Q: What does GGA-PBE give for elemental bismuth-IV (under biaxial strain of +0.5% in the (001) plane)?
A: The calculated energy gap is 0.00 eV.
In the lab, Bi (phase not stated) shows a band gap of 0.8 eV (monolayer, planar honeycomb bonded to SiC(0001), topologically nontrivial gap).

Task: estimate the GGA-PBE result for orthorhombic caustic soda.
Answer: CBM effective mass 0.50 m_e

Q: What does GGA-PBE give for a sheet of CoC2N2S2 (+6% uniaxial strain in its plane, at right angles to a shortest lattice vector, other dimensions held)?
A: The magnetization M is 0.14 μB per atom.

Q: What does PET-MAD-S 1.6 (machine-learned potential) give for In2AlSb2As (space group P3m1, trigonal) (remark: without LO-TO splitting)?
A: The highest optical phonon frequency at Γ is 346 1/cm.

Q: What does GGA-PBEsol give for Sn2TaNb3Ge4Sb2 (space group I4mm, tetragonal)?
A: The N(E) within ~0.4 eV of EF is 0.333 states/eV per atom.

Task: estimate the PBEsol+D3(BJ) result for beta-GaS (space group P63/mmc) (-1.5% biaxial strain in the (0001) plane).
Answer: lowest q = 0 optical phonon frequency ν_opt (minus sign if imaginary) 28.10 1/cm

Q: What does r²SCAN give for rock-salt scandium(III) nitride (space group Fm-3m, cubic) (remark: without LO-TO splitting)?
A: The highest optical phonon frequency at Γ is 307 1/cm.
Measurements on ScN (Fm-3m) find a highest zone-centre phonon of 340.7 cm⁻¹ (film, spectroscopic ellipsometry).

Q: What does rVV10 give for C14 Laves phase TiFe2 (space group P63/mmc)?
A: The N(E) within ~0.4 eV of EF is 1.310 states/eV per atom, the spin polarisation near the Fermi level is -9.70 % and the maximum spin magnetic moment on a single atom is 0.866 Bohr magnetons.
Experimentally, it has an ordered moment of 1.4 μB (for Fe, the largest, on the 6h site, at 4 K).

Q: What does GGA-PBEsol give for Li2TaNbO6 (space group R-3, rhombohedral) (+3% [11-20] uniaxial strain)?
A: The lattice parameter a is 5.195 angstrom, the c lattice constant is 13.59 angstrom, the mass density is 5.923 g/cm^3, the average nearest-neighbour interatomic distance is 1.986 angstrom, the min. Nb–1NN distance is 1.974 angstrom and the maximum first-shell bond length around niobium is 1.997 angstrom.

Q: What does Stillinger-Weber (force field) give for Zn2SeTe (space group P3m1, trigonal) (+3% equibiaxial strain in (0001), other strain components zero) (remark: without LO-TO splitting)?
A: The highest optical phonon frequency at Γ is 295 1/cm.

Q: What does PW91 give for rock-salt indium mononitride?
A: The D(EF) is 0.013 states/eV per atom.

Task: estimate the r²SCAN result for TaWN2 (space group Pmm2, orthorhombic) (Pmm2 site ordering, fraction of unlike pairs = 50%).
Answer: N(E) within ~0.4 eV of EF 0.372 states/eV per atom

Q: What does HSEsol give for GaB3N2As2 (space group Pmm2) (at 2 GPa)?
A: The calculated minimum direct band gap is 1.594 eV.

Q: What does GW (G0W0 from PBE) give for zinc telluride (ZnTe) (space group F-43m, cubic) (under biaxial strain of -0.75% in the (001) plane)?
A: The calculated minimum direct band gap is 1.967 eV.
In the lab, unstrained ZnTe (cubic, F-43m) shows a band gap of 2.26 eV (300 K).

Task: estimate the GGA-PBEsol result for alpha-chromium sesquioxide (-0.75% [0001] uniaxial strain).
Answer: calculated energy gap 1.39 eV
Experimentally, unstrained Cr2O3 (R-3c) has a band gap of 3.3 eV (crystalline).

Task: estimate the GGA-PBEsol result for SrCuZnGe2 (space group I-4m2, tetragonal) (under biaxial strain of -0.75% in the (001) plane) (remark: doubtful).
Answer: lattice strain perpendicular to the (001) planes 0.529 %